Computed values

We ran r2SCAN0 on vacancy-ordered double perovskite cesium hexabromostannate(IV) in Fm$\bar{3}$m, no. 225 and found that its calculated band gap is 3.60 eV.
We ran r2SCAN0 on VCl3 in R-3 and found that its calculated band gap is 3.82 eV. When VCl3 (R-3) is measured, the band gap is 2.08 eV (film, 1 layer, 4.3 K, scanning tunnelling spectroscopy).
When corundum-type Ti2O3 in R-3c is calculated with hybrid DFT (HSE06), the calculated band gap is 1.71 eV. As measured, it has a band gap of 0.2 eV (corundum, optical conductivity).
When Bi$_7$O$_5$F$_{11}$ in C2, no. 5 is calculated with PBE0 (remark: it relaxed far from the starting structure), the calculated band gap is 6.07 eV. In the lab, Bi7O5F11 (C2) shows a band gap of 4.05 eV (UV-vis diffuse reflectance).
When NaCl-type caesium fluoride (structure relaxed at the r²SCAN level) is calculated with DD-RSH-CAM with spin-orbit coupling, the calculated band gap is 10.74 eV. When it is measured, the band gap is 9.8 eV (rock salt, mostly low-temperature values).
When ZnAs2 in P21/c (on the r2SCAN structure) is calculated with hybrid DFT (HSE06), the calculated band gap is 0.92 eV. Measurements on it find a band gap of 0.9 eV (298 K).
We ran LC-ωPBE on VCuRb$_2$S$_4$ in Fddd, no. 70 (using the r2SCAN-rVV10 relaxed structure) and found that its calculated band gap is 7.14 eV.
When Mg3Sb2 in P-3m1 (on the r2SCAN+rVV10 structure) is calculated with G₀W₀@PBE, the calculated band gap is 0.74 eV. When Mg3Sb2 (P-3m1) is measured, the band gap is 0.82 eV (α, 298 K).
We ran PBE+D3 on CaZn2N2 in P-3m1 and found that its calculated band gap is 0.79 eV. Experiment gives it a band gap of 1.8 eV (trigonal P-3m1, powder, 300 K, diffuse reflectance).
When chalcopyrite CGSe in I$\bar{4}$2d, no. 122 is calculated with HSEsol, the calculated band gap is 1.39 eV. Measurements on it find a band gap of 1.68 eV (bulk).
We ran r2SCAN0 on perovskite potassium trifluorocobaltate(II) in Pm$\bar{3}$m, no. 221 and found that its calculated band gap is 6.70 eV.
We ran DD-r2SCANH with spin-orbit coupling on Li$_2$MoO$_6$Te in P2$_1$/c, no. 14 (structure relaxed at the r²SCAN level) and found that its calculated band gap is 5.22 eV.